Ge2Te (P-3m1) by r2SCAN+rVV10 -> crystal density 5.72 g/cm3, energy above the convex hull of competing phases 15 meV/atom, cohesive energy (E_coh) 3.57 eV/atom, total DOS at the Fermi energy 0.09 per eV per atom
Mg3V2O5 (C2/m) by r2SCAN+U -> computed VBM–CBM gap 2.39 eV
tetragonal ZnWS4 (I-4) by r2SCAN -> r2SCAN electronic dielectric constant 6.56
(110)-oriented cubic UOs3B surface (Pm-3m) by PBEsol -> E_vac − EF 4.54 eV
monoclinic Co2FeSe3 (P21/m) by r2SCAN+rVV10 -> crystal density 5.66 g/cm3, energy above the convex hull of competing phases 49 meV/atom, cohesive energy (E_coh) 4.11 eV/atom
MnAlGe2 (Cmcm) by r2SCAN -> volume per atom 15.2 Å^3/atom
Mn3IrSi (P213), (221) surface by r2SCAN -> specific surface energy 1.84 J m-2
monoclinic BaFeTe3 (C2) by r2SCAN -> maximum on-site magnetic moment 3.24 Bohr magnetons, spontaneous magnetization 0.00 T, lowest energy among non-FM spin configurations, referenced to FM -69 meV per magnetic atom
Mg2FeRuO6 (R3) by r2SCAN -> computed direct band gap 1.06 eV
tetragonal TiFe4Be8 (I4/mmm) by r2SCAN -> magnetic moment 0.60 μB/atom
tetragonal CuGaCl4 (I-4) by HSE06 -> computed direct band gap 3.89 eV
monoclinic BaCu2S2 (P21/c) by r2SCAN -> volume per atom 22.3 Å^3/atom [experiment: BaCu2S2 (Pnma): volume 19.67 Å³/atom (diffraction)]
BaAuGaO4 (P2/c) by r2SCAN -> crystal density 6.70 g/cm3, cohesive energy (E_coh) 4.46 eV/atom
orthorhombic MoNi3P5 (Pmn21) by r2SCAN+rVV10 -> formation energy per atom -0.48 eV/atom
monoclinic YNiRuIrPdZn (Cm) by r2SCAN (remark: the magnetic order is undecided) -> maximum on-site magnetic moment 0.48 Bohr magnetons, spontaneous magnetization 0.01 T, absolute DOS spin polarization at EF 1 %, lowest energy among non-FM spin configurations, referenced to FM 0.0 meV per magnetic atom
YMg3N3 (P63/mmc) by r2SCAN -> magnetic moment 0.00 μB/atom
rutile-type zirconium dioxide (P42/mnm) by r2SCAN+U -> computed direct band gap 4.13 eV [experiment: ZrO2 (monoclinic, P21/c): smallest direct gap 5.3 eV (electron energy loss spectroscopy)]
KAlH4 (Pnma) by HSE06 -> computed direct band gap 6.22 eV
(10-12)-oriented trigonal Nb4Mn6BeZn surface (P-3m1) by r2SCAN -> E_vac − EF 3.98 eV
rhombohedral Cr4Co7Ga3 (R-3m) by r2SCAN -> formation energy per atom -0.02 eV/atom
monoclinic NFO (C2/m) by r2SCANh -> formation energy per atom -1.75 eV/atom [experiment: NiFe2O4 (trevorite, Fd-3m): formation enthalpy -1070.5 kJ/mol (298 K)]
LiFeSe2 (P1) by r2SCAN+rVV10 -> maximum on-site magnetic moment 3.49 Bohr magnetons, spontaneous magnetization 0.00 T, lowest energy among non-FM spin configurations, referenced to FM -415 meV per magnetic atom
tetragonal LiCoF4 (I41md) by r2SCAN+U -> computed direct band gap 2.22 eV
monoclinic indium(III) sulfide (Cc), spin polarisation off by r2SCAN+rVV10 -> formation energy per atom -0.71 eV/atom [experiment: In2S3 (I41/amd): formation enthalpy -355.8 kJ/mol (298 K)]